First-principles data

- InN2Sc (P2/m): PET-MAD-S 1.6 (machine-learned potential) formation energy -1.07 eV per atom
- AlGaN2 (P3m1): MACE-MPA-0+D3(BJ) (machine-learned potential) mean atomic volume 11.0 Å³ per atom
- O4SnTi3 (Imm2): LDA (remark: doubtful: it includes the strain energy of another functional's geometry) formation energy -2.56 eV per atom
- zincblende AsGa (F-43m): PBE+D3(BJ) G_Hill 42.37 GPa, modulus of elasticity (Hill average) 105.1 GPa, elastic stiffness coefficient c11 106.3 GPa, elastic stiffness coefficient c12 48.01 GPa, elastic stiffness coefficient c44 54.43 GPa; vs observed: shear modulus = 46.6 GPa, Young's modulus = 119 GPa (single crystal), C11 = 118 GPa (zincblende), C12 = 54.8 GPa, C44 = 59.5 GPa (cubic)
- GeTe, two-dimensional crystal, ε_biax = -1% in plane: SevenNet-0 (machine-learned potential) total energy per atom referenced to zero strain 1.187 meV/atom, avg. in-plane σ2D (tension > 0) -0.409 N/m
- C3NbTaW (P-62m): PET-OMat-S (machine-learned potential) G_Hill 136.2 GPa, modulus of elasticity (Hill average) 352.1 GPa, highest zone-center phonon frequency of the computed cell 768.9 1/cm, relative energy vs. P-6 ordering -1.774 meV/atom
- NiAl (P4/mmm), on the lattice of TiAl: SevenNet-0 (machine-learned potential) G_Hill 8.79 GPa, modulus of elasticity (Hill average) 11.68 GPa, elastic stiffness coefficient c11 50.56 GPa, elastic stiffness coefficient c12 4.30 GPa, elastic stiffness coefficient c13 -27.56 GPa, elastic stiffness coefficient c33 32.39 GPa; vs observed: unstrained NiAl (Pm-3m): shear modulus = 76 GPa, Young's modulus = 188 GPa
- F6LiMnRb (Imma): PBE+U magnetic moment per atom 0.33 Bohr magnetons per atom
- rocksalt SZr (Fm-3m): BLYP formation energy -1.45 eV per atom
- Ca2GaO6Os (Fm-3m): r2SCAN+D3(BJ) (remark: not the ground state) highest spin magnetic moment among all atomic sites 1.343 Bohr magnetons
- Ge2S5SbSc (P3m1): PBE0 computed lowest direct bandgap 1.688 eV
- HfO6SnSr2 (P4/m), (001)-plane biaxial strain: +2%, cell clamped out of plane: LDA computed lowest direct bandgap 3.570 eV
- Sc2CuO3S (P-6m2): PBEsol near-Fermi-level density of states (DOS, window half-width ≈ 0.2 eV) 0.348 states/eV per atom
- In2PAs (P3m1): GFN1-xTB (tight binding) B0 61 GPa
- half-Heusler IrMnSb (F-43m), +2.4% axial strain along [001] at fixed cross-section: revPBE magnetic moment per atom 1.04 Bohr magnetons per atom; vs observed: unstrained IrMnSb (C1_b half-Heusler, F-43m): saturation moment per atom = 1.27 μB
- BInPSb (R3m), pressure: 3 GPa: MACE-MPA-0 (machine-learned potential) mean atomic volume 21.4 Å³ per atom
- ScAlN2 (P4/mmm), +1.6% biaxial strain in the (110) plane, other dimensions held: PBE wavenumber of the lowest-lying optical phonon at the Brillouin zone centre (negative if imaginary) -48.43 1/cm
- B4P2AsSb (R3m): PET-OMat-S (machine-learned potential) formation energy -0.01 eV per atom
- Cu2IP (P3m1): PBEsol+D3(BJ) near-Fermi-level density of states (DOS, window half-width ≈ 0.2 eV) 0.595 states/eV per atom, average vF 4.740 10⁵ m/s
- rock-salt TiC (Fm-3m): LDA B0 291 GPa; vs observed: bulk modulus = 242 GPa (NaCl structure, from elastic constants)
- manganotapiolite (MnO6Ta2), at the lattice parameters of MgTa2O6: PBE+U magnetic moment per atom 0.56 Bohr magnetons per atom
- Sr2PbSnO6 (C2/m): PBE length of lattice vector a 10.19 Å, unit-cell edge length b 5.893 Å, lattice constant c 5.941 Å, mass per unit volume 6.805 g/cm³, average nearest-neighbor distance ⟨dNN⟩ 2.185 Å, conventional unit cell angle β 125.2 degrees
- CuO4S (F-43m): PBE computed bandgap energy 0.00 eV
- B-Ta2O5 (C2/c): PBEsol mass per unit volume 8.736 g/cm³, average nearest-neighbor distance ⟨dNN⟩ 1.899 Å, length of lattice vector a 12.84 Å, unit-cell edge length b 4.872 Å, lattice constant c 5.529 Å, conventional unit cell angle β 103.7 degrees; vs observed: a = 12.785, b = 4.854, c = 5.528 Å (X-ray powder diffraction, on the paper's own axes); Ta2O5 (phase not stated): density = 8.2 g/cm³ (given as specific gravity)